Simulation summary

| compound | symmetry | system | functional | remark | result | experiment |
|---|---|---|---|---|---|---|
| Si₄C₃Ge | #121 | at 5 gigapascals | DFT-r2SCAN | without LO-TO splitting | highest phonon wavenumber at q = 0 (without LO–TO splitting) 767 cm⁻¹ | - |
| zinc selenide (ZnSe) | - | - | DFT-PBEsol | - | cell volume per atom 22.4 Å³/atom | volume 22.76 Å³/atom (diffraction) |
| Y2ZnAl6 | C2/m | - | DFT-r2SCAN | - | bulk resistivity at room temperature 19.9 μΩ·cm | - |
| HgCuAgSiSe₄ | #82 | - | DFT-PBEsol | - | bulk modulus 64 GPa | - |
| Ga₃SbNAs₃ | #38 | - | DFT-HSE06 | - | cell volume per atom 21.3 Å³/atom | - |
| copper aluminum disulfide (CuAlS₂) | #166 | - | AFQMC | - | energy of cohesion 4.222 eV per atom | - |
| ordered Cs₀.₅Rb₀.₅S | #44 | - | DFT (LDA) | - | direction-averaged hole mass mh (harmonic mean) 1.731 m0 | - |
| Zn₅Mg₂S₇ | #160 | fixed Mg₂Cd₅S₇ cell | MACE-MPA-0 (machine-learned potential) | without LO-TO splitting | highest phonon wavenumber at q = 0 (without LO–TO splitting) 296 cm⁻¹ | - |